Computed values

NiCu$_2$Al in Cmmm, orthorhombic by SevenNet-l3i5 (machine-learned potential) => formation enthalpy -0.21 eV per atom
Ni$_6$BGa$_2$ in P$\bar{6}$2m, hexagonal by DFT (r2SCAN) => formation enthalpy -0.29 eV per atom
AlBAs$_2$ in I2$_1$2$_1$2$_1$, orthorhombic by LAK => harmonic mean of the directional hole effective masses 0.352 m_e
Ba$_2$ScTaO$_6$ in P4/mmm, tetragonal, -3.6% equibiaxial strain in (001) by DFT (PBE) (remark: without LO-TO splitting) => highest phonon wavenumber at q = 0 (without LO–TO splitting) 674 cm-1
WReSe4 in P-6m2, at 2 GPa by PBE+D3(BJ) => mean atomic volume 18.9 Å^3/atom
AlB$_3$N$_4$ in Pmm2, orthorhombic by PBE+D3(BJ) => mean atomic volume 10.3 Å^3/atom
Ti$_2$SnO$_6$ in C222, orthorhombic by hybrid DFT (HSE06) => calculated min. direct gap 5.016 eV
TaW in Pm-3m by DFT (r2SCAN) => incompressibility 257 GPa
ordered Cs$_{0.5}$Rb$_{0.5}$F in P4/mmm, tetragonal by DFT (PBE) => isotropic shear modulus μ (Hill approximation) 11.14 GPa, VRH-averaged elastic modulus E 28.73 GPa, C$_{11}$ 36.98 GPa, C$_{12}$ 18.94 GPa, C$_{13}$ 12.35 GPa
LiBiHf$_2$O$_6$ in C2/m, monoclinic by DFT (PBE) => calculated min. direct gap 3.246 eV
SnCdSeTe in Pmm2, orthorhombic by DFT-LDA => average DOS within approximately ±0.2 eV of the Fermi level 0.149 states/eV per atom
rhombohedral Al2YLuO6 in #155, at 6 GPa by HSE06@PBE => calculated min. direct gap 7.308 eV
W3MoO12 in P4/mmm, -3% uniaxial strain along [100] by DFT (PBEsol) => mean atomic volume 13.4 Å^3/atom
stannite-type copper manganese tin sulfide, +0.75% equibiaxial strain in (001) by DFT (PBEsol) => magnetic moment 0.60 μB/atom; vs experimental value: unstrained Cu2MnSnS4 (I-42m): saturation moment per atom = 0.5875 μB (in a saturating field, 1.4 K, vibrating-sample magnetometry)
CoNiZnSn in P4mm, tetragonal, +2.4% equibiaxial strain in (001) by SCAN => magnetic moment 0.33 μB/atom
Na$_2$SeO in P31m, trigonal by DFT-LDA => harmonic mean of the directional hole effective masses 2.091 m_e
Sc$_2$Hf$_2$O$_5$Se$_2$ in I4/mmm, tetragonal, under an applied pressure of 4 GPa by DFT (r2SCAN) => conduction-band effective mass 0.59 m_e
L10 NiFe in P4/mmm, -1.2% biaxial strain in the (001) plane by DFT (PBEsol) => cell length a 2.446 angstrom, unit-cell parameter c 3.584 angstrom, density ρ 8.869 g cm⁻³, mean nearest-neighbour (NN) spacing 2.446 angstrom, minimum distance from Ni to its nearest neighbors 2.446 angstrom, longest Ni–X distance (X = first-shell neighbor) 2.491 angstrom; vs experimental value: unstrained NiFe (tetrataenite, P4/mmm): a = 2.533, c = 3.582 Å (X-ray diffraction), density = 8.28 g/cm³
In$_2$AlAs$_2$Sb in Imm2, orthorhombic, uniaxial strain ε = -1% along [001] by PBE0@PBE => calculated VBM–CBM gap 1.37 eV
AlCu in P4/mmm, +0.75% biaxial strain in the (001) plane by DFT (PBEsol) => average DOS within approximately ±0.2 eV of the Fermi level 0.313 states/eV per atom, ⟨v$_F$⟩ 9.121 10⁵ m/s, strain energy per atom 0.740 meV atom⁻¹, ⟨σ$_∥$⟩ (tension positive) 1.134 GPa
wurtzite AlN in P63mc, -0.8% biaxial strain in the (10-10) plane by DFT-LDA => minimum optical phonon frequency ω$_{min}$ at the Γ point (imaginary modes negative) 241.1 cm-1, mean electronic dielectric constant ε$_∞$ 4.401; vs experimental value: unstrained AlN (P63mc): electronic permittivity = 4.6
MgCdZn2O4 in R3m by PBE+D3(BJ) (remark: doubtful: it includes the strain energy of another functional's geometry) => formation enthalpy -1.62 eV per atom
AuCuSn$_2$ in Pmma, orthorhombic by PET-OMat-S (machine-learned potential) => mean atomic volume 21.8 Å^3/atom
ZrTiCu2 in P4mm by EAM (force field) => incompressibility 119 GPa